Calculations on InO4N [No. 2] with r2SCAN+rVV10 yield an atomic volume of 12.5 Å³ per atom. Calculations on TaAgTeO6 [No. 74] with r2SCAN yield an atomic volume of 15.1 Å³ per atom. Calculations on AgSr3HBrF3 [No. 59] with r2SCAN yield an atomic volume of 20.1 Å³ per atom. Calculations on SnGeF6 [R-3] with r2SCAN+rVV10 yield an atomic volume of 12.1 Å³ per atom. With r2SCAN+rVV10, we obtain for GaSb [Pbam] an atomic volume of 29.1 Å³ per atom. Measurements on InN (P63mc) find a volume of 15.39 Å³/atom (diffraction). With r2SCAN, we obtain for InN [No. 205] an atomic volume of 14.5 Å³ per atom. With r2SCAN, we obtain for Be17Ag2S18 [No. 113] an atomic volume of 14.7 Å³ per atom. With r2SCAN+rVV10, we obtain for SnPdTe [No. 198] an atomic volume of 23.3 Å³ per atom. Calculations on Ga6MgY [No. 123] with r2SCAN yield an atomic volume of 19.9 Å³ per atom. With r2SCAN, we obtain for DyLuZn2Ga2 [P3m1] an atomic volume of 19.2 Å³ per atom. With PBEsol, we obtain for Si3C4P [No. 215] an atomic volume of 10.1 Å³ per atom. With r2SCAN, we obtain for Bi6FeMn5 [No. 148] an atomic volume of 23.8 Å³ per atom. Calculations on Al2BiLaO6 [No. 146] with r2SCAN yield an atomic volume of 10.9 Å³ per atom. Calculations on Na2PdSn [F-43m] with r2SCAN+rVV10 yield an atomic volume of 19.7 Å³ per atom. Calculations on CaZr4P6O24 [No. 148] with r2SCAN yield an atomic volume of 14.7 Å³ per atom. With r2SCAN+U+rVV10, we obtain for NiO2 [No. 12] an atomic volume of 8.7 Å³ per atom.